DFT results

Compound & Symmetry & System & Method & Remark & Result & experiment \\
\hline
trimolybdenum silicide (Mo3Si) & Pm-3n & H_{i} diffusion, 1 × 10⁵ Pa H2, excl. tunneling, ideal dilute solution assumed with no compound forming & r2SCAN + harmonic transition-state theory & not checked against measurements & log₁₀ of the permeability Φ (atoms m⁻¹ s⁻¹) at 100 °C 0.0; log₁₀ of the permeability Φ (atoms m⁻¹ s⁻¹) at 400 °C 8.5; log₁₀ of the permeability Φ (atoms m⁻¹ s⁻¹) at 800 °C 12.4 & - \\
dissociative ionization of gas-phase PH2(NCO) by electron impact to give PH(NCO)⁺ + H + 2e⁻ & - & - & PBE0-D3(BJ)//ωB97X-D3(BJ) & not checked against measurements & thermochemical reaction threshold ΔE(0 K) 11.77 eV & - \\
decomposition of surface-bound CHCHC to surface-bound CCHC and H on Rh(111) with 4.0 coadsorbed CH3C per nm² & - & cell cross-section 1.01 nm^2 & optB88-vdW//rev-vdW-DF2 & the same calculation in rev-vdW-DF2 missed its lab check on clean surfaces' barriers & reaction barrier measured from the adsorbed reactant 0.76 eV; activation energy of the reverse reaction from the separately adsorbed products 0.61 eV; transition-state destabilization relative to the clean surface, both energies referenced to the gas (positive = less stable) 0.12 eV & - \\
amorphous 5:1:3 indium-gallium-zinc oxide & - & O atom (bonded to 3 In; 3.85 Å from the defect) at an O vacancy (charge +2; the missing O was bonded to 3 In; nearest metals In at 2.3 Å, In at 2.6 Å, In at 2.6 Å, Zn at 2.9 Å and In at 2.9 Å) & HSE06 on r2SCAN geometries & such values missed their lab check; a learned potential made the glass & ¹⁷O QCC (C_Q) 6.78 MHz & - \\
a-InGaZnO4 at a low density of 4.75 g/cm³ & - & O atom (bonded to 1 In and 3 Zn; 3.38 Å from the defect) at an O vacancy (charge +2; the missing O was bonded to 1 In, 1 Ga and 1 Zn; nearest metals Ga at 2.1 Å, In at 2.5 Å, Zn at 2.5 Å, In at 3.3 Å and Ga at 3.4 Å) & HSE06 on r2SCAN geometries & such values missed their lab check; a learned potential made the glass & ¹⁷O QCC (C_Q) -1.66 MHz & - \\
CaPtGe & Pnma & axes b < a < c & r2SCAN & - & length of lattice vector a 7.187 Å; lattice parameter b 4.414 Å; lattice parameter c 7.419 Å & a = 7.169, b = 4.409, c = 7.438 Å (diffraction, on the paper's own axes) \\
a-WO3 with 4.1 OH/nm² (W native oxide model) & - & reaction OH* + EtOH → OEt* + H2O (EtOH = ethanol), cell footprint 1.46 nm², gas pressure set to 10 Pa & transition-state theory on HSE06-D3(BJ)//r2SCAN+rVV10 & r2SCAN+rVV10 missed its lab check on sticking probabilities; one patch of a glass that a learned potential made & Arrhenius activation energy Ea with the adsorbed state as initial state, T = 250 °C 1.32 eV; log10 of the first-order rate constant for reaction of the adsorbed species, in s⁻¹, at 250 °C 0.3; log10 of the backward rate constant (s⁻¹) at 250 °C 10.1; lg of the reactive collision probability at the surface at 250 °C -10.3 & - \\
TaIr & Pmma & structure optimized with r2SCAN, axes chosen so that a > c > b & r2SCAN + spin-orbit coupling + Boltzmann transport with a constant relaxation time & the same calculation in r2SCAN missed its lab check on Hall coefficients for a constant mean free path; a component's sign depends on the scattering that is assumed & ordinary low-field Hall coefficient RH for B ∥ a at 295 K (negative for electrons) 0.751 ×10⁻¹⁰ m³/C; ordinary RH (B ∥ b, B → 0, 295 K) 0.679 ×10⁻¹⁰ m³/C; ordinary weak-field Hall coefficient at 295 K with the field along the c axis (negative for electron-like carriers) 0.794 ×10⁻¹⁰ m³/C; ordinary ⟨RH⟩ (295 K, B → 0, orientation average) 0.741 ×10⁻¹⁰ m³/C & - \\
the aqueous cleavage of the Ga-O bond of Ga(OH)2(H2O)-OGa(OH)2(H2O) (a cluster model of Ga2O3) by H2O2 (keeping its O-O bond) & - & 3 further explicit waters, etchant at 1 mol/L, a path on which the metal first binds the new group & LC-ωPBE-D3(BJ)/SMD//B3LYP-D4 & this method missed its lab check; the change with temperature is unreliable; the metal has fewer neighbors than in many solids, so may react far more easily than its film; the metal may hold too few waters; ωB97M-V's barriers on metals are below measured ones; forms with a further bridge, which can be much lower, were left out & decadic logarithm of the Eyring–Polanyi rate per bond in s⁻¹ at 80 °C with etchant at 1 mol dm⁻³ 5.1 & - \\
Si vacancy close to the Si(001)/SiO2 interface in model no. 3 & - & d = 2.0 Å into Si from interface 2, 4 bonded Si neighbours & HSE06 & one site in one model; a nearby site is lower; a lower state of another sort isn't counted; the defect moves or rebonds away from this site; includes a wider rearrangement of the stack; not converged with the cell's size; this method missed its lab check & effective correlation energy U_eff at charge state +1 -1.19 eV & - \\
amorphous form of In2O3 & - & O atom (of a hydroxyl; neighbours In at 2.20 Å (which has 5 O), In at 2.21 Å (5 O), In at 2.62 Å (6 O); H at 0.995 Å; 1.0 Å from the defect) at interstitial H (charge +1; as a hydroxyl; nearest metals In at 2.6 Å, In at 2.7 Å, In at 2.8 Å, In at 2.9 Å and In at 3.1 Å), 1 eV broadening, energies calibrated against the measured ZnO peak & r2SCAN with a full core hole & not checked against measurements; a learned potential made the glass & peak absorption cross section at the oxygen K edge (1st peak out of 3) 0.73 Mb; O K-edge XAS intensity at the top of peak 2 of 3 (as a cross section) 1.25 Mb; O K-edge XANES peak cross-section (peak 3 of 3) 0.37 Mb & - \\
Mo(110) with one threefold-site O atom per two top-layer Mo atoms (2×1 periodicity) & - & O atom (bonded to 2 H, and to Mo of the surface) of intact adsorbed H2O, areal coverage of 0.89 per square nanometer & r2SCAN ΔSCF on r2SCAN+rVV10 geometries & - & O 1s binding energy (referenced to the Fermi level, calibrated to one measured line) 533.95 eV & - \\
TiO2(110) (rutile, initially clean) + 2.6 HCl(ads) per nm² & - & reaction HCl(g) → HCl(surface, split or whole), 1.15 nm^2 surface supercell & r2SCAN+rVV10 & not checked against measurements; sensitive to the slab's thickness & avg. reaction energy, zero to current coverage -1.39 eV; average ΔE of reaction over the coverage range from 1.7 per nm² to the present coverage -1.19 eV & - \\
non-crystalline In-Ga oxide of metal composition In:Ga = 3:1 & - & Ga atom (neighbours O at 1.84, 1.95, 1.96 and 1.98 Å; H at 1.76 Å; nearest metal In at 2.95 Å; 1.76 Å from the defect) at an O vacancy holding one H (charge +1; as H on metal; the missing O was bonded to 1 In and 2 Ga; nearest metals Ga at 2.1 Å, In at 2.3 Å, Ga at 2.7 Å, Ga at 3.3 Å and In at 3.5 Å) & LAK ΔSCF on r2SCAN geometries & not checked against measurements; a learned potential made the glass; without the cell's charged background, about 0.2 eV higher per unit of positive charge & EB(Ga 2p) − ⟨EB(Ga 2p, defect-free film)⟩ 0.26 eV & - \\
HCl adsorbed on Si-terminated CoSi2(111) & - & - & detailed balance with unit sticking on rev-vdW-DF2 & this method missed its lab check on binding energies & log10 k_des (s⁻¹) at 200 °C 11.9; log10 k_des (s⁻¹) at 300 °C 12.2; log10 k_des (s⁻¹) at 400 °C 12.4 & - \\
free-standing (100) film of 3 cation layers cut from body-centred tetragonal (P42/mnm) AlN & - & indices in the a, b, c = 5.3, 5.3, 3.1 Å setting, adsorbate-free & one-shot HSE06 on r2SCAN+rVV10 orbitals and geometries & not checked against measurements; the k-mesh can miss a band edge & two-surface average ionization energy (IE) 6.33 eV; electron affinity E_vac − EC (avg. of both sides) 2.01 eV; calculated Eg (counting any surface states) 4.32 eV & - \\
clean Si(001)-2×1, strained by +3.0% in its plane & - & reaction Al (adatom) + Si (top layer) → Al (top layer) + Si (adatom) (an adatom's exchange into the top layer), 2.51 nm² cell & transition-state theory on rev-vdW-DF2//r2SCAN+rVV10 & not checked against measurements; a bare dimer is flat rather than buckled in some state; its electronic state is in doubt; on this stretched face a flat dimer may be lower & log10 k (k in s⁻¹) at 400 °C 6.7; log10 k (k in s⁻¹) at 600 °C 8.1; log10 k (k in s⁻¹) at 800 °C 9.0; log10 k (k in s⁻¹) at 1000 °C 9.6 & - \\
AlH2(iPr-amd) adsorbed on Al/Ni-terminated NiAl(110) & - & iPr-amd: N,N'-diisopropylacetamidinate & detailed balance with unit sticking on rev-vdW-DF2 & this method missed its lab check on binding energies & log10 k_des (s⁻¹) at 200 °C -5.4; log10 k_des (s⁻¹) at 300 °C -1.3; log10 k_des (s⁻¹) at 400 °C 1.6 & - \\
gaseous Ir(SiH3)(CO)3 & - & name: tricarbonyl(silyl)iridium & r2SCAN-D4//ωB97X-D3(BJ) & not checked against measurements & first vertical ionization energy 8.81 eV; first adiabatic ionization energy 8.35 eV; VEA 1.66 eV; EA_ad 2.25 eV; vertical detachment energy (VDE) of the anion 2.77 eV & - \\
wurtzite GaN & P63mc & interstitial H, charge -1, no free-carrier scattering, 1e20 defects/cm³, averaged over directions & HSE06 (partly with r2SCAN force constants) + T-matrix and Boltzmann transport & the same calculation in r2SCAN missed its lab check on dopants that give free carriers; the defect's scattering is probably a little low & lattice thermal conductivity at 300 K with a boundary scattering length of 20 nm 18.1 W m-1 K-1; lattice thermal conductivity at 300 K with a boundary scattering length of 100 nm 43.7 W m-1 K-1; lattice thermal conductivity at 300 K with a boundary scattering length of 1000 nm 90.1 W m-1 K-1 & - \\
free pair of neutral hydrogen and rhodium atoms & - & spin treatment: unrestricted, state: lowest found & scalar-relativistic r2SCAN & - & ⟨S**2⟩ at r = 0.6 Å 2.00; ⟨S**2⟩ at r = 0.7 Å 2.00; ⟨S**2⟩ at r = 0.8 Å 2.00; ⟨S**2⟩ at r = 0.9 Å 2.00; ⟨S**2⟩ at r = 1 Å 2.00; ⟨S**2⟩ at r = 1.1 Å 2.00 & - \\
Li2AuTl & F-43m & r2SCAN structure & LAK & the lattice has imaginary phonons at 295 K in one or more functionals & Sharvin conductance per unit area through the (001) plane 0.706 ×10¹⁵ S/m²; Sharvin conductance per unit area through the (110) plane 0.695 ×10¹⁵ S/m²; Sharvin conductance per unit area through the (111) plane 0.709 ×10¹⁵ S/m² & - \\
gaseous RuO2Br⁺ & - & cation of: bromodioxoruthenium & ωB97M-V//ωB97X-D3(BJ) & a ground state's spin is unsure & ground-state spin multiplicity (2S + 1) 3 & - \\
β-gallium oxide & C2/m & defect pair of a native oxygen interstitial and interstitial hydrogen (O_{i}–H_{i}), minimum-energy configuration at every charge state & DD-r2SCAN & the pair may not be bound; the supercell may bias an open shell's anisotropy; not checked against measurements & algebraically smallest eigenvalue of Pij, the elastic dipole tensor, in the +2 charge state with EF at the valence-band edge (positive if the crystal expands) 10.0 eV; elastic dipole tensor, middle principal component, q = +2, EF at VBM, positive if the defect expands the lattice 14.4 eV; P_max(q = +2, EF = E_VBM), largest eigenvalue of the elastic dipole tensor (positive = expansion) 20.0 eV & - \\